DFT (r2SCAN) gives Al3B5N8 (Cm) (-1% uniaxial strain along [100]) a m_e* of 0.40 m0. PET-OMAD-S (machine-learned potential) predicts that Nb2S5 (I4/mmm) (P = 2 GPa) has a mean atomic volume of 32.3 Å³/atom. DFT-LDA predicts that CoAl2 (Cmmm) has a ΔH_f of -0.38 eV per atom. PBE+D3(BJ) gives ZrVS2Se2 (Pm) a magnetization M of 0.18 Bohr magnetons per atom. DFT (PBE) gives Sc5In2N7 (R-3m) a mean atomic volume of 12.0 Å³/atom. DFT-LDA gives TaW3S2Se6 (Pm) (ε_[001] = -1.5%, uniaxial) a theoretical energy band gap of 0.00 eV. DFT (PBEsol) predicts that Cr2AlGaO6 (R3) (remark: not the ground state) has a density ρ of 5.250 g/cm³, an average nearest-neighbour interatomic distance of 1.911 angstrom, a lattice constant a of 4.941 angstrom, a length of lattice vector c of 13.31 angstrom and an average distance from the Cr site to its 6 nearest neighbors of 1.983 angstrom. SevenNet-0 (machine-learned potential) gives ordered Hf0.5Zr0.5C (P4/mmm) (ε_[001] = +1%, uniaxial) a strain-induced change in total energy of 1.891 meV/atom and a uniaxial stress σ (positive in tension) of 4.637 GPa. DFT (PBE) gives Mg3Cd2Zn3O8 (P3m1) (+3% uniaxial strain along [1-100]) an average transverse strain of -1.004 %. DFT (PBEsol) gives palladium (Pd) a mean atomic volume of 14.5 Å³/atom. As measured, Pd (Fm-3m) has a volume of 14.75 Å³/atom (diffraction). DFT (PBE) gives titanium nickelide (TiNi) (P4/mmm) a mean atomic volume of 13.7 Å³/atom. In the lab, TiNi (P21/m) shows a volume of 13.64 Å³/atom (diffraction). DFT (PBEsol) gives ordered Ta0.5Nb0.5P (P1) (Imm2-type ordering) a mean atomic volume of 15.5 Å³/atom.